Calculated properties

formula; space group; theory; formation energy [eV per atom]; expt.
Hf4Ni15Al intermetallic; P4/mmm, no. 123; r2SCAN+rVV10; -0.48; -
Bi2SnSe4 (bismuth tin selenide); R-3m, no. 166; optB86b-vdW; -0.41; -
Bi7ZnGe8Te20; P3m1, no. 156; r2SCAN+D4; -0.14; -
Ti5SiSb2; I4/mcm, no. 140; r²SCAN; -0.70; -
rhombohedral boron carbide; -; r²SCAN; -0.05; formation enthalpy = -17.1 kcal/mol (298 K)
Cu3TeS3Cl; R3m; r²SCAN; -0.31; -
silver selenide (Ag2Se); Pnma, no. 62; r²SCAN; -0.12; Ag2Se (P212121): formation enthalpy = -43 kJ/mol (298 K, thermochemical tables)
Fe3Co3Si2 (iron cobalt silicide); R3m, no. 160; r²SCAN; -0.38; -
Sr4Ca11CrO16 (strontium calcium chromium oxide); I4/mmm, no. 139; r2SCAN0; -3.01; -
CsYSe4; P4/nbm; r²SCAN; -1.36; -
Sr2CaWO6; Pmmn; r²SCAN; -2.99; -
AuGa24B7N32; P1, no. 1; r²SCAN; -0.53; -
CuAu-ordered In0.5Al0.5As; P-4m2, no. 115; r²SCAN; -0.49; -
Sc(SeO3)Cl; Pnma, no. 62; r2SCAN+rVV10; -2.16; -
sigma-Nb2Ir; -; r2SCAN+rVV10; -0.53; -
HfAg intermetallic; P4/nmm, no. 129; r²SCAN; -0.11; -
Sr3ZrO5 (strontium zirconium oxide); I4/mcm, no. 140; r2SCAN+rVV10; -3.16; -
HfW2O8; C2/m; optB86b-vdW; -2.61; -
LaRuGa3 intermetallic; Pm-3m, no. 221; r2SCAN+rVV10; -0.57; -
Sc6SbS4; Cmcm, no. 63; r²SCAN; -1.77; -
Dy2PbTe (dysprosium lead telluride); I41/amd, no. 141; r2SCAN+rVV10; -1.21; -
barium calcium tungstate (Ba2CaWO6); I4/m, no. 87; r²SCAN; -3.08; -
La9Al5Se21 (lanthanum aluminum selenide); R3, no. 146; HSE; -1.86; -
Heusler ScPd2Sn; Fm-3m; r²SCAN; -0.89; -